Computed values

According to DFT (r2SCAN), Ni4DyAs2 (space group P4_2/mnm, tetragonal) has an electrical resistivity along the a axis at 300 K of 56 micro-ohm cm and an electrical resistivity along the c axis at 300 K of 25 micro-ohm cm. At the DFT (r2SCAN) level, Mg17Ba2 (space group R-3m, rhombohedral) shows an electrical resistivity along the a axis at 300 K of 36 micro-ohm cm and an electrical resistivity along the c axis at 300 K of 28 micro-ohm cm. According to DFT (r2SCAN), Ti6C2N (space group P4_2/mnm, tetragonal) has an electrical resistivity along the a axis at 300 K of 32 micro-ohm cm and an electrical resistivity along the c axis at 300 K of 21 micro-ohm cm. According to DFT (r2SCAN), NiLaSi2 (space group Cmcm, orthorhombic) has an electrical resistivity along the a axis at 300 K of 22 micro-ohm cm, a b-axis resistivity at 300 K of 42 micro-ohm cm and an electrical resistivity along the c axis at 300 K of 18 micro-ohm cm. According to DFT (r2SCAN), ZrScN2 (space group R-3m, rhombohedral) has an electrical resistivity along the a axis at 300 K of 13 micro-ohm cm and an electrical resistivity along the c axis at 300 K of 14 micro-ohm cm. At the DFT (r2SCAN) level, PdMgY (space group P-62m, hexagonal) shows an electrical resistivity along the a axis at 300 K of 82 micro-ohm cm and an electrical resistivity along the c axis at 300 K of 36 micro-ohm cm. According to DFT (r2SCAN), PdGa5 (space group I4/mcm) has an electrical resistivity along the a axis at 300 K of 40 micro-ohm cm and an electrical resistivity along the c axis at 300 K of 12 micro-ohm cm. At the DFT (r2SCAN) level, Zn2YLaGe2 (space group P6_3/mmc, hexagonal) shows an electrical resistivity along the a axis at 300 K of 30 micro-ohm cm and an electrical resistivity along the c axis at 300 K of 68 micro-ohm cm. According to DFT (r2SCAN), Zn12Tm (space group I4/mmm, tetragonal) has an electrical resistivity along the a axis at 300 K of 13 micro-ohm cm and an electrical resistivity along the c axis at 300 K of 7.1 micro-ohm cm. At the DFT (r2SCAN) level, RhLaBN (space group P4/nmm, tetragonal) shows an electrical resistivity along the a axis at 300 K of 17 micro-ohm cm and an electrical resistivity along the c axis at 300 K of 19 micro-ohm cm. According to DFT (r2SCAN), BaPtIn2 (space group Cmcm) has an electrical resistivity along the a axis at 300 K of 30 micro-ohm cm, a b-axis resistivity at 300 K of 37 micro-ohm cm and an electrical resistivity along the c axis at 300 K of 24 micro-ohm cm. At the DFT (r2SCAN) level, Al5MgY6 (space group Cmmm, orthorhombic) shows an electrical resistivity along the a axis at 300 K of 33 micro-ohm cm, a b-axis resistivity at 300 K of 26 micro-ohm cm and an electrical resistivity along the c axis at 300 K of 24 micro-ohm cm. According to DFT (PBEsol), AlNiGd (space group P-62m, hexagonal) has an electrical resistivity along the a axis at 300 K of 78 micro-ohm cm and an electrical resistivity along the c axis at 300 K of 28 micro-ohm cm. At the DFT (r2SCAN) level, Pr3Li4Ge4 (space group Immm, orthorhombic) shows an electrical resistivity along the a axis at 300 K of 28 micro-ohm cm, a b-axis resistivity at 300 K of 60 micro-ohm cm and an electrical resistivity along the c axis at 300 K of 54 micro-ohm cm. At the PBEsol with spin–orbit coupling level, titanium ditelluride (TiTe2) (space group R-3m, rhombohedral) shows an electrical resistivity along the a axis at 300 K of 42 micro-ohm cm and an electrical resistivity along the c axis at 300 K of 320 micro-ohm cm. When TiTe2 (P-3m1) is measured, the resistivity is 439 μΩ cm (single crystal, 295 K). According to DFT (r2SCAN), Al6CuBa (space group P4/mmm, tetragonal) has an electrical resistivity along the a axis at 300 K of 14 micro-ohm cm and an electrical resistivity along the c axis at 300 K of 37 micro-ohm cm.